Compound & Space group & Case & Functional & Remark & Computed smallest direct gap [eV] & expt. \\
\hline
zinc-blende ZnS & F-43m & -3.6% biaxial strain in the (001) plane, other dimensions held & WC & - & 2.317 & unstrained ZnS (sphalerite, F-43m): band gap 3.6 eV (at Γ) \\
TiHfSn2O6 & Pmm2 & at the lattice parameters of Ge2HfTiO6 & r2SCAN & - & 1.812 & - \\
CaGeMoO6 & P312 & on the lattice of SrGeMoO6 & HSE03 & - & 3.034 & - \\
ordered Mg0.5Zn0.5O & Pmma & - & HSE06@PBE & - & 4.028 & Mg0.5Zn0.5O (alloy, P63mc): band gap 4.5 eV (film) \\
WMo3Te8 & Imm2 & at 6 GPa & HSEsol & - & 1.267 & - \\
AlGaIn2N4 & P3m1 & - & PBE0@PBE & - & 1.775 & - \\
GaInPAs & P3m1 & biaxially strained by +2.4% in the (0001) plane, cell otherwise fixed & r2SCAN & doubtful: the gap is so narrow that the bands may be crossed or inverted & 0.108 & - \\
Pb3Sr2BaO9 & P4/mmm & at the lattice parameters of BaSr2Ti3O9 & PBE & - & 1.493 & - \\
HfZrO4 & P-4m2 & - & GW (G₀W₀@PBE) & - & 5.945 & - \\
ordered KBr0.5I0.5 & P4/mmm & - & BLYP & - & 4.006 & - \\
Ga3AlN4 & Pm & - & PW91 & - & 2.241 & Ga3AlN4 (alloy, P63mc): band gap 3.95 eV (film, 106 nm, 300 K, spectroscopic ellipsometry) \\
Ta2O5 & Pbam & +2.4% biaxial strain in the (010) plane, other dimensions held & HSE06@PBE & - & 4.780 & unstrained Ta2O5 (Amm2): band gap 4.0 eV (powder, diffuse reflectance) \\
Ti3SrBa2O9 & P4/mmm & - & B3LYP & - & 3.733 & - \\
MoHfO5 & Pmn21 & at 6 gigapascals & revTPSS & - & 0.872 & - \\
Ti2SrBaO6 & P4mm & +0.8% isotropic strain within the (001) plane & PBE0+D3(BJ)-ATM & - & 4.067 & Ti2SrBaO6 (alloy, Pm-3m): smallest direct gap 3.96 eV (film, optical transmittance) \\
Zn3N2O8 & P21/c & - & PBE0@PBE & - & 6.351 & - \\